* chalcopyrite As2GeZn (I-42d): r2SCAN cell volume per atom 22.6 Å3/atom [lab value: volume = 22.40 Å³/atom (diffraction)]
* Cu4Fe3 (R3): r2SCAN formation energy 0.16 eV per atom
* C5H10N10O2 (P-1), at 2 GPa: LDA (remark: doubtful) directionally averaged hole effective mass (harmonic mean) 6.377 m0
* CGaNi3 (Pm-3m): MACE-MPA-0 (machine-learned potential) bulk modulus K 168 GPa
* Ge5P8Zr (I-4): PBEsol cell volume per atom 19.1 Å3/atom
* Co6NbSi5 (Cmmm), at 6 GPa: r2SCAN average DOS within approximately ±0.4 eV of the Fermi level 0.649 states/eV per atom
* Ni3W (P6_3/mmc): r2SCAN unit-cell parameter a 5.038 Å, unit-cell edge length c 4.241 Å, ρ 12.82 g/cm^3, average nearest-neighbour interatomic distance 2.511 Å, d_min(Ni–first shell) 2.509 Å, maximum distance from Ni to its first-shell neighbors 2.575 Å
* AuP2Si4 (C2/m): r2SCAN formation energy 0.11 eV per atom
* ordered Hf0.5Zr1.5PbAs (P-6m2): HSE06 (remark: doubtful: it includes the strain energy of another functional's geometry) formation energy -0.75 eV per atom
* CuInSe3SnTe (P1), -2.4% uniaxial strain along [010]: PBEsol (remark: doubtful: the gap is so narrow that the bands may be crossed or inverted) calculated smallest direct gap 0.145 eV
* Ge4NiPt3Zr4 (Pm): AM05 calculated energy gap 0.00 eV
* ordered W0.5Mo0.5O3 (P3m1), P3m1 order with 67% unlike pairs: r2SCAN formation energy -2.19 eV per atom